Formula	Symmetry	lab value	Theory	Result
Hf$_3$AlN	Cmcm	-	r²SCAN	average linear CTE at 100 K 4.0 ×10⁻⁶ K⁻¹; average linear CTE at 200 K 6.0 ×10⁻⁶ K⁻¹; average linear CTE at 300 K 6.8 ×10⁻⁶ K⁻¹; average linear CTE at 400 K 7.3 ×10⁻⁶ K⁻¹; average linear CTE at 500 K 7.5 ×10⁻⁶ K⁻¹; average linear CTE at 700 K 7.7 ×10⁻⁶ K⁻¹
ε-iron monosilicide	P2$_1$3	linear thermal expansion coefficient 15.7 10⁻⁶/K (polycrystal, 273 K, dilatometry)	r²SCAN	average linear CTE at 100 K 3.1 ×10⁻⁶ K⁻¹; average linear CTE at 200 K 6.9 ×10⁻⁶ K⁻¹; average linear CTE at 300 K 8.4 ×10⁻⁶ K⁻¹; average linear CTE at 400 K 9.0 ×10⁻⁶ K⁻¹; average linear CTE at 500 K 9.2 ×10⁻⁶ K⁻¹; average linear CTE at 700 K 9.4 ×10⁻⁶ K⁻¹
CuAl$_3$P$_2$Se$_2$	P$\bar{4}$m2	-	r²SCAN	average linear CTE at 100 K 1.9 ×10⁻⁶ K⁻¹; average linear CTE at 200 K 4.7 ×10⁻⁶ K⁻¹; average linear CTE at 300 K 5.9 ×10⁻⁶ K⁻¹; average linear CTE at 400 K 6.4 ×10⁻⁶ K⁻¹; average linear CTE at 500 K 6.6 ×10⁻⁶ K⁻¹; average linear CTE at 700 K 6.9 ×10⁻⁶ K⁻¹
In$_2$SbAs	P$\bar{4}$m2	-	r2SCAN+rVV10	average linear CTE at 100 K 2.5 ×10⁻⁶ K⁻¹; average linear CTE at 200 K 4.6 ×10⁻⁶ K⁻¹; average linear CTE at 300 K 5.1 ×10⁻⁶ K⁻¹; average linear CTE at 400 K 5.3 ×10⁻⁶ K⁻¹; average linear CTE at 500 K 5.4 ×10⁻⁶ K⁻¹; average linear CTE at 700 K 5.5 ×10⁻⁶ K⁻¹
vanadium	Im$\bar{3}$m	linear thermal expansion coefficient 8.4 10⁻⁶/K (298 K, CRC Handbook value)	r²SCAN	average linear CTE at 100 K 5.0 ×10⁻⁶ K⁻¹; average linear CTE at 200 K 7.7 ×10⁻⁶ K⁻¹; average linear CTE at 300 K 8.5 ×10⁻⁶ K⁻¹; average linear CTE at 400 K 8.8 ×10⁻⁶ K⁻¹; average linear CTE at 500 K 9.1 ×10⁻⁶ K⁻¹; average linear CTE at 700 K 9.4 ×10⁻⁶ K⁻¹
CuIn$_2$AsTe$_2$	I$\bar{4}$m2	-	r2SCAN+rVV10	average linear CTE at 1000 K 7.6 ×10⁻⁶ K⁻¹; average linear CTE at 1300 K 7.7 ×10⁻⁶ K⁻¹
BaAl$_2$O(BO$_3$)$_2$	R32	-	r²SCAN	average linear CTE at 1000 K -0.3 ×10⁻⁶ K⁻¹; average linear CTE at 1300 K -0.1 ×10⁻⁶ K⁻¹
M-YTaO4	C2/c	linear thermal expansion coefficient 10 10⁻⁶/K (polycrystal, 298 to 1673 K, push-rod dilatometry)	r²SCAN	average linear CTE at 100 K 3.8 ×10⁻⁶ K⁻¹; average linear CTE at 200 K 6.6 ×10⁻⁶ K⁻¹; average linear CTE at 300 K 7.9 ×10⁻⁶ K⁻¹; average linear CTE at 400 K 8.6 ×10⁻⁶ K⁻¹; average linear CTE at 500 K 8.9 ×10⁻⁶ K⁻¹; average linear CTE at 700 K 9.3 ×10⁻⁶ K⁻¹
rhombohedral YOF	R-3m	-	r²SCAN	average linear CTE at 100 K 5.5 ×10⁻⁶ K⁻¹; average linear CTE at 200 K 10.0 ×10⁻⁶ K⁻¹; average linear CTE at 300 K 11.7 ×10⁻⁶ K⁻¹; average linear CTE at 400 K 12.5 ×10⁻⁶ K⁻¹; average linear CTE at 500 K 12.9 ×10⁻⁶ K⁻¹; average linear CTE at 700 K 13.2 ×10⁻⁶ K⁻¹
melilite-type Ba$_2$MgGe$_2$O$_7$	-	-	r²SCAN	average linear CTE at 1000 K 10.1 ×10⁻⁶ K⁻¹; average linear CTE at 1300 K 10.2 ×10⁻⁶ K⁻¹
Ti$_3$O	P$\bar{3}$1c	-	r²SCAN	average linear CTE at 1000 K 9.1 ×10⁻⁶ K⁻¹; average linear CTE at 1300 K 9.3 ×10⁻⁶ K⁻¹
alpha-silver aluminate	-	-	r²SCAN	average linear CTE at 1000 K 9.5 ×10⁻⁶ K⁻¹; average linear CTE at 1300 K 9.7 ×10⁻⁶ K⁻¹
GaAl$_7$N$_8$	Cm	-	r²SCAN	average linear CTE at 1300 K 5.8 ×10⁻⁶ K⁻¹
calcite-type scandium borate	-	linear thermal expansion coefficient 1.24 10⁻⁶/K (calcite type, in the basal plane, 298 K)	r²SCAN	average linear CTE at 100 K 1.3 ×10⁻⁶ K⁻¹; average linear CTE at 200 K 3.8 ×10⁻⁶ K⁻¹; average linear CTE at 300 K 5.1 ×10⁻⁶ K⁻¹; average linear CTE at 400 K 5.8 ×10⁻⁶ K⁻¹; average linear CTE at 500 K 6.3 ×10⁻⁶ K⁻¹; average linear CTE at 700 K 6.7 ×10⁻⁶ K⁻¹
zincblende magnesium sulfide	-	-	r²SCAN	average linear CTE at 1000 K 7.0 ×10⁻⁶ K⁻¹; average linear CTE at 1300 K 7.1 ×10⁻⁶ K⁻¹
In$_3$Te$_4$	R$\bar{3}$m	-	r2SCAN+rVV10	average linear CTE at 100 K 18.0 ×10⁻⁶ K⁻¹; average linear CTE at 200 K 19.6 ×10⁻⁶ K⁻¹; average linear CTE at 300 K 19.9 ×10⁻⁶ K⁻¹; average linear CTE at 400 K 20.0 ×10⁻⁶ K⁻¹; average linear CTE at 500 K 20.0 ×10⁻⁶ K⁻¹
beta-Sr2SiO4	P21/c	-	r²SCAN	average linear CTE at 100 K 6.8 ×10⁻⁶ K⁻¹; average linear CTE at 200 K 9.7 ×10⁻⁶ K⁻¹; average linear CTE at 300 K 10.9 ×10⁻⁶ K⁻¹; average linear CTE at 400 K 11.5 ×10⁻⁶ K⁻¹; average linear CTE at 500 K 11.9 ×10⁻⁶ K⁻¹; average linear CTE at 700 K 12.2 ×10⁻⁶ K⁻¹
Sr$_2$MnGe$_2$O$_7$ melilite	-	-	r2SCAN+U	average linear CTE at 1000 K 14.2 ×10⁻⁶ K⁻¹
karrooite (magnesium dititanate)	-	linear thermal expansion coefficient 8.22 10⁻⁶/K (298 to 773 K)	r²SCAN	average linear CTE at 200 K 5.3 ×10⁻⁶ K⁻¹; average linear CTE at 300 K 7.0 ×10⁻⁶ K⁻¹; average linear CTE at 400 K 8.0 ×10⁻⁶ K⁻¹; average linear CTE at 500 K 8.5 ×10⁻⁶ K⁻¹; average linear CTE at 700 K 9.0 ×10⁻⁶ K⁻¹; average linear CTE at 1000 K 9.3 ×10⁻⁶ K⁻¹
α-titanium aluminum carbide 312	-	linear thermal expansion coefficient 9 10⁻⁶/K (hexagonal, 293 to 1473 K)	r²SCAN	average linear CTE at 100 K 2.2 ×10⁻⁶ K⁻¹; average linear CTE at 200 K 5.1 ×10⁻⁶ K⁻¹; average linear CTE at 300 K 6.5 ×10⁻⁶ K⁻¹; average linear CTE at 400 K 7.3 ×10⁻⁶ K⁻¹; average linear CTE at 500 K 7.7 ×10⁻⁶ K⁻¹; average linear CTE at 700 K 8.1 ×10⁻⁶ K⁻¹
cinnabar-type mercury selenide	P3$_2$21	HgSe (sphalerite, F-43m): linear thermal expansion coefficient 5.46 10⁻⁶/K (300 K)	r2SCAN+rVV10	average linear CTE at 100 K 18.3 ×10⁻⁶ K⁻¹; average linear CTE at 200 K 18.7 ×10⁻⁶ K⁻¹; average linear CTE at 300 K 18.7 ×10⁻⁶ K⁻¹; average linear CTE at 400 K 18.7 ×10⁻⁶ K⁻¹; average linear CTE at 500 K 18.7 ×10⁻⁶ K⁻¹; average linear CTE at 700 K 18.7 ×10⁻⁶ K⁻¹
Zr$_3$O	R$\bar{3}$c	-	r²SCAN	average linear CTE at 1000 K 7.9 ×10⁻⁶ K⁻¹; average linear CTE at 1300 K 8.0 ×10⁻⁶ K⁻¹
beta-gallium selenide	-	GaSe (phase not stated): linear thermal expansion coefficient 10.8 10⁻⁶/K (single crystal, 300 K)	r2SCAN+rVV10	average linear CTE at 100 K 6.6 ×10⁻⁶ K⁻¹; average linear CTE at 200 K 9.0 ×10⁻⁶ K⁻¹; average linear CTE at 300 K 9.7 ×10⁻⁶ K⁻¹; average linear CTE at 400 K 9.9 ×10⁻⁶ K⁻¹; average linear CTE at 500 K 10.0 ×10⁻⁶ K⁻¹; average linear CTE at 700 K 10.1 ×10⁻⁶ K⁻¹
γ-nickel	-	linear thermal expansion coefficient 13.3 10⁻⁶/K (>99% pure)	r²SCAN	average linear CTE at 100 K 5.7 ×10⁻⁶ K⁻¹; average linear CTE at 200 K 9.7 ×10⁻⁶ K⁻¹; average linear CTE at 300 K 10.9 ×10⁻⁶ K⁻¹; average linear CTE at 400 K 11.4 ×10⁻⁶ K⁻¹; average linear CTE at 500 K 11.6 ×10⁻⁶ K⁻¹; average linear CTE at 700 K 11.9 ×10⁻⁶ K⁻¹